HSE predicts that a 2D sheet of ZrSnSSe3 (uniaxially strained in-plane by +2%, normal to a shortest lattice vector) has a calculated VBM–CBM gap of 0.82 eV.
In experiments on unstrained V (Im-3m), the volume is 13.88 Å³/atom (diffraction). GGA-PBEsol predicts that body-centered cubic V (-1% isotropic strain within the (111) plane) has a cell volume per atom of 12.9 A^3/atom.
vdW-DF-cx predicts that SrZn2O3 (Immm) has a lowest zone-center optical phonon frequency (negative if imaginary) of 73.24 cm-1.
LDA gives Sc2Se2Te (Immm) a cell volume per atom of 25.1 A^3/atom.
vdW-DF3-opt2 predicts that Al3Te2Se2 (C2/m) (-0.75% isotropic strain within the (100) plane) has a D(E) averaged from about 0.2 eV below to about 0.2 eV above EF of 0.221 states/eV per atom.
r2SCAN-L predicts that TiW5Ge2 (P-4m2) (at 12 GPa) has a D(E) averaged from about 0.2 eV below to about 0.2 eV above EF of 0.410 states/eV per atom.
MACE-MPA-0 (machine-learned potential) gives MgYIr4 (F-43m) a cell volume per atom of 17.3 A^3/atom.
HSE predicts that Sr2MnNbO6 (Fm-3m) (relaxed from Fm-3m) has a total magnetic moment per atom of 0.40 μB per atom.
HSEsol gives GdNiO2 (P4/mmm) (at 8 GPa) a total magnetic moment per atom of 1.99 μB per atom.
HSE gives Pb3Sn3S4Se2 (P3m1) a formation enthalpy of -0.47 eV per atom.
HSE gives Ag2SiO3 (P212121) (-0.75% biaxial strain in the (001) plane) a calculated VBM–CBM gap of 2.02 eV.
GGA-PBEsol predicts that Rb2PbF2I4 (I4/mmm) has a cell volume per atom of 36.5 A^3/atom.
HSE gives TiCu2Al (P4/mmm) a lowest zone-center optical phonon frequency (negative if imaginary) of 139.5 cm-1.
GGA-PBEsol predicts that TaWIrRh5 (Amm2) has a cell volume per atom of 14.1 A^3/atom.
r²SCAN gives Cd6LaSc (P4/mmm) (-1.6% biaxial strain in the (001) plane) a strain perpendicular to the (001) plane of 2.229 %.
r²SCAN predicts that TiNb3CN3 (P3m1) (-0.8% isotropic strain within the (0001) plane) has a cell volume per atom of 10.7 A^3/atom.
PET-OMat-S (machine-learned potential) predicts that TiNi4Si5 (P4/mmm) has an elastic stiffness c44 of 16.09 GPa, an isotropic Poisson ratio (VRH) of 0.427, a vL (polycrystal) of 5.719 km s⁻¹, an isotropic aggregate VS of 2.036 km s⁻¹ and a θD from the mean sound velocity of 301.8 K.
GGA-PBEsol gives NbMnAl (P6_3/mmc) (ferromagnetic) a formation enthalpy of -0.16 eV per atom.
PET-OMAD-S (machine-learned potential) gives shandite-type Ni3In2Se2 (+1% axial strain along [1-100] at fixed cross-section) a strain-induced change in total energy of 0.664 meV atom⁻¹ and a uniaxial tensile stress (negative in compression) of 1.255 GPa.
r²SCAN gives SrBi2O6 (P-31m) a median optical transition energy of 7.607 eV.
WC gives Mg2PbSe2Te (Cmc2_1) (remark: doubtful: it includes the strain energy of another functional's geometry) a formation enthalpy of -0.87 eV per atom.
GGA-PBEsol gives Al4SnGeTe2 (I-4) (uniaxially strained by -1.2% along [110]) a cell volume per atom of 28.1 A^3/atom.
r²SCAN gives Al2SSe2 (Cc) (uniaxially strained by -0.5% along [001]) a calculated VBM–CBM gap of 3.27 eV.
GGA-PBEsol predicts that Pt2NiCu3 (C2/m) has a D(E) averaged from about 0.2 eV below to about 0.2 eV above EF of 0.603 states/eV per atom, a Hill shear modulus of 81.01 GPa, a Young's modulus (Voigt–Reuss–Hill average) of 216.4 GPa, an isotropic Poisson ratio (VRH) of 0.336, a vL (polycrystal) of 4.818 km s⁻¹ and an isotropic aggregate VS of 2.396 km s⁻¹.